According to r²SCAN, Ca2AgGa6Sn [P-4m2] has an atomic volume of 20.8 Å3/atom.
At the r²SCAN level, Fe₂LiKP₂ [P4mm] shows an atomic volume of 19.0 Å3/atom.
At the r²SCAN level, Ag₃YLa [Cmcm] shows an atomic volume of 24.8 Å3/atom.
At the r²SCAN level, ScRu2Ga [P4/mmm] shows an atomic volume of 14.7 Å3/atom.
According to r²SCAN, SnZn₂GeN₄ [Pmn2₁] has an atomic volume of 12.3 Å3/atom.
According to r²SCAN, Sn₄PtRhBa₂ [Amm2] has an atomic volume of 27.2 Å3/atom.
At the r²SCAN level, CdLa₂O₂Se₂ [P4₂/nmc] shows an atomic volume of 22.3 Å3/atom.
According to r²SCAN, Hf3Ni2Zn3 [P-62m] has an atomic volume of 16.2 Å3/atom.
At the r²SCAN level, NaK₂RbH₄ [Cmcm] shows an atomic volume of 22.6 Å3/atom.
According to r²SCAN, InCuSr₂ [Amm2] has an atomic volume of 32.8 Å3/atom.
According to r²SCAN, Co₂Y₃Ge₄ [C2/m] has an atomic volume of 19.6 Å3/atom.
At the r²SCAN level, Zn₂RuLa [C2/c] shows an atomic volume of 19.6 Å3/atom.
According to r²SCAN, CdLiF₃ [P6₃22] has an atomic volume of 12.0 Å3/atom.
According to r²SCAN, Co3B [I-4] has an atomic volume of 9.2 Å3/atom. In experiments on Co3B (Pnma), the volume is 9.54 Å³/atom (diffraction).
At the r2SCAN+U level, Cu₃CrP₄O₁₆ [Pm] shows an atomic volume of 11.8 Å3/atom.
At the r2SCAN+U level, V₂OF₅ [C2] shows an atomic volume of 12.6 Å3/atom.